Q: What does HSE06 give for Pb3ZnSTe2Se (Pm, #6)?
A: The volume is 31 Å^3/atom.

Q: What does SevenNet-0 (machine-learned potential) give for Sc2GeSe (P4/mmm)?
A: The volume is 21 Å^3/atom.

Q: What does MACE-MPA-0 (machine-learned potential) give for AgCo4MnSe8 (F-43m, #216)?
A: The volume is 19 Å^3/atom.

Task: estimate the r²SCAN result for LaBiO4 (C2/c).
Answer: volume 15 Å^3/atom

Experimentally, TiPdGe (P-62m) has a volume of 15.52 Å³/atom (293 K, diffraction).
Task: estimate the GGA-PBEsol result for TiPdGe (P-62m, #189).
Answer: volume 15 Å^3/atom

Task: estimate the GGA-PBEsol result for Ni2GaS3 (Cc).
Answer: volume 17 Å^3/atom

Task: estimate the GGA-PBEsol result for ordered Hg0.25Zn0.75Te (Pmm2, #25).
Answer: volume 29 Å^3/atom

Task: estimate the SevenNet-l3i5 (machine-learned potential) result for TlHgInBrCl5 (P1, #1).
Answer: volume 33 Å^3/atom